Computed values

crystal & symmetry & system & method & V/N [Å^3/atom] & experiment \\
\hline
orthorhombic PdSr2O3 & Immm, orthorhombic & -1.5% equibiaxial strain in (100) & MACE-MPA-0 (machine-learned potential) & 15.3 & unstrained PdSr2O3 (Immm): volume = 15.05 Å³/atom (diffraction) \\
rhombohedral Al5In2As5Sb2 & R3m, rhombohedral & - & PET-OMat-S (machine-learned potential) & 27.0 & - \\
BaSrHf2O6 & P42/mcm & - & DFT-PBE & 14.4 & - \\
Pt3SSe5 & P3m1 & -1.5% uniaxial strain along [11-20] & rev-vdW-DF2 & 20.9 & - \\